compound; symmetry; system; measured; method; remark; result
NiAs-type magnesium telluride; -; +4.5% biaxial strain in the (0001) plane; unstrained MgTe (F-43m): band gap 3.6 eV; M06-SX; -; calculated bandgap 1.44 eV
Pd2Co2GeSi; #99; -; -; PBEsol; -; volume per atom 13.4 Å³/atom
ScYS; #129; -; -; SCAN; -; density of states within about 0.2 eV of the Fermi energy 0.679 states/eV per atom
Cu5Ru6Co; #71; -; -; PBEsol; -; E_f 0.36 eV/atom
SnSeO; #144; +0.5% biaxial strain in the (0001) plane; -; LDA; -; conduction-band effective mass 0.27 m_e
Rb3SbBr6; Fm-3m; at 3 GPa; -; PBEsol; -; volume per atom 36.4 Å³/atom
AlGa3N2As2; #6; -; -; rSCAN; doubtful: it includes the strain energy of another functional's geometry; E_f -0.43 eV/atom
WMg4Te3O16; #5; -2% biaxial strain in the (001) plane; -; RS-DDH; -; calculated bandgap 5.09 eV
Zn2Cd3Te5; #119; -; Zn0.40Cd0.60Te (alloy, F-43m): band gap 1.84 eV (film, 4.5 K, exciton photoluminescence plus binding energy); TASK; -; calculated minimum vertical band gap 2.166 eV
ScO2 (scandium dioxide); #225; -; -; HSE06; -; "density of states within about 0.2 eV of the Fermi energy 0.878 states/eV per atom; mean Fermi velocity ⟨v_F⟩ 3.137 10⁵ m/s; energy per atom referenced to the C2/m structure 623.3 meV/atom"
Sn2V2S5Se3; #6; -; -; HLE17; -; "density of states within about 0.4 eV of the Fermi energy 0.502 states/eV per atom; DOS spin polarization near E_F 59.91 %; largest on-site spin moment 1.804 Bohr magnetons"
InNi4; Immm; spins alternating (110) planes; -; r2SCAN; -; volume per atom 12.3 Å³/atom